| compound | symmetry | system | theory | remark | result | experiment |
|---|---|---|---|---|---|---|
| Ba2SnO2S2 | P21/m | - | MACE-MPA-0 (machine-learned potential) | - | formation energy -1.9 eV/atom | - |
| WMo2Se6 | P-6m2 | +3% biaxial strain in the (0001) plane | r2SCAN+D3(BJ) | - | volume 22 Å³/atom | - |
| LaRuCrSi2 | I-4m2 | - | GGA-PBEsol | - | transverse speed of sound in a polycrystal 3.110 km/s; elastic Debye temperature 399.0 K | - |
| Au12Zn3Cu | Im-3m | -2.4% isotropic strain within the (001) plane | r²SCAN | doubtful | energy relative to the unstrained cell 5.091 meV/atom | - |
| ZrNb2AlC2 | P63/mmc | - | SOGGA | - | formation energy -0.7 eV/atom | - |
| rutile VO2 | P42/mnm | +3% shear strain between [001] and [100] | PBEsol+DMFT | - | largest lasting moment of a d shell in the paramagnet 0.659 μB; largest instantaneous moment of a d shell 1.573 μB; mass enhancement of the quasiparticles 2.037 | - |
| NbW8 | I4/mmm | - | r²SCAN | - | volume 16 Å³/atom | - |
| Ti4S5Se2Te | P3m1 | in the unit cell of Mo4S5Se2Te | rev-vdW-DF2 | - | magnetic moment 0.0 μB/atom | - |
| Ag2SiSe3 | P21/c | - | GGA-PBEsol | - | formation energy -0.2 eV/atom | - |
| PbSi3CGe3 | P3m1 | - | GFN1-xTB (tight binding) | - | bulk modulus 82 GPa | - |
| VPt2Ge | I4/mmm | - | LDA (VWN) | not the ground state | density of states within about 0.2 eV of the Fermi level 0.817 states/eV per atom; mean Fermi velocity 3.730 10⁵ m/s; spin polarisation near the Fermi level 21.04 %; largest spin moment on one atom 0.931 μB | - |
| WMnAs | P4/nmm | - | LDA | not the ground state | calculated band gap 0.0 eV | - |
| A15 V3Au | - | -0.5% uniaxial strain parallel to [001] | GGA-PBEsol | - | volume 14 Å³/atom | unstrained V3Au (Pm-3m): volume = 15.57 Å³/atom (diffraction) |
| CsHfI3 | P63/mmc | - | TASK | - | calculated band gap 0.0 eV | - |
| YbFeIn5 | P4/mmm | - | MACE-MPA-0 (machine-learned potential) | not the ground state | elastic constant C44 29.81 GPa; Poisson's ratio (Hill average) 0.284; longitudinal speed of sound in a polycrystal 3.314 km/s; transverse speed of sound in a polycrystal 1.821 km/s; elastic Debye temperature 211.7 K | - |
| V4GaB | P4/mcc | - | r²SCAN | - | density 6.469 g/cm³; mean distance to the nearest neighbour 2.260 Å; lattice constant a 5.575 Å; lattice constant c 4.697 Å; mean distance from the V site to its 2 nearest neighbours 2.243 Å | - |
| SnTaPt2Se8 | P2/m | - | r²SCAN | - | density of states within about 0.4 eV of the Fermi level 0.245 states/eV per atom | - |
| K2TaNbO6 | Fm-3m | - | r²SCAN | without LO-TO splitting | highest zone-center phonon 911 cm-1 | - |
| vanadium digermanide | P6222 | - | HSE06 | - | bulk modulus 159 GPa | - |
| La4PTe3 | Cmmm | - | LDA | - | calculated band gap 0.0 eV | - |
| C16H6Cl2N4 | P21/c | P = 1.5 GPa | rev-vdW-DF2 | - | calculated smallest direct gap 1.584 eV | - |
| Co3CuInBi | P3m1 | - | PET-OMat-S (machine-learned potential) | - | volume 15 Å³/atom | - |
| fergusonite lutetium orthotantalate | C2/c | +1% isotropic strain within the (100) plane | HSE06 | doubtful | electron effective mass 1.42 m_e | - |
| Sn2S3Te | P3m1 | - | SCAN | - | density of states within about 0.2 eV of the Fermi level 0.239 states/eV per atom | - |
| MnAuSe4 | P2/m | spins parallel | r²SCAN | - | calculated band gap 0.0 eV | - |
| CoNi4 | I4/m | - | r²SCAN | - | lowest optical phonon at the zone centre (negative if imaginary) 201.8 cm⁻¹ | - |
| RbCaH3 | Pm-3m | +2.4% biaxial strain in the (001) plane, other dimensions held | GGA-PBEsol | - | calculated smallest direct gap 3.068 eV | - |
| C18H12CuS12 | P-1 | +0.75% isotropic strain within the (010) plane | rVV10 | - | volume 13 Å³/atom | unstrained C18H12CuS12 (P-1): volume = 12.90 Å³/atom (293 K, diffraction) |
| CrMnAs2 | Pmn21 | +0.5% biaxial strain in the (100) plane | HSE06 | doubtful: it relaxed to a cell whose proportions differ from the given one's by over 8% | volume 18 Å³/atom | - |
| Ca4P2ClI | R-3m | - | r²SCAN | - | formation energy -1.8 eV/atom | - |
| Rb2NaCoH6 | P-3m1 | under +1.2% shear between [0001] and [1-100] | HSE06 | - | onset of strong absorption (10 per μm) 5.062 eV; reflectance at 589 nm 6.523 %; refractive index at 589 nm 1.686; extinction coefficient at 589 nm 0.000; refractive index at 193 nm 1.557; extinction coefficient at 193 nm 0.693 | - |
| VRh3 | Pm-3m | +1.6% (001) biaxial strain, out-of-plane dimension fixed | r²SCAN | - | mean distance to the nearest neighbour 2.694 Å; shortest distance from V to its first shell of neighbours 2.694 Å; longest distance from V to its first shell of neighbours 2.715 Å | - |